crystal; space group; case; theory; remark; result; experimental value
Ge3Si; P-6m2; -2% uniaxial strain along [0001]; LDA; -; atomic volume 22 Å³ per atom; -
As4In5N; I-4m2, tetragonal; -; r2SCAN; -; "ρ 5.809 g cm⁻³; average distance from each atom to its closest neighbor 2.521 Å; cell parameter a 4.180 Å; c 29.05 Å; average distance from the N site to its 4 nearest neighbors 2.306 Å"; -
full-Heusler Co2MnSi; -; at 7.5 GPa; PBEsol; -; atomic volume 10 Å³ per atom; Co2MnSi (Fm-3m) at ambient pressure: volume = 11.09 Å³/atom (diffraction)
Ge3Si5; P-43m, cubic; (110) plane strained biaxially by -3%; PET-OMat-S (machine-learned potential); -; atomic volume 21 Å³ per atom; -
ReS3SeSn; P3m1, trigonal; -; rev-vdW-DF2; -; ΔHf -0.3 eV atom⁻¹; -
O2SeSnTi; Pmm2, orthorhombic; at 15 GPa; PET-MAD-S 1.6 (machine-learned potential); -; atomic volume 15 Å³ per atom; -
InGaS2; -; sheet; LDA; doubtful; ionization energy 6.7 eV; -
hcp lanthanum; -; -; revPBE+D3(BJ); -; "density of states within about 0.2 eV of the Fermi energy 1.770 states/eV per atom; average band velocity magnitude at EF 3.872 10⁵ m/s"; -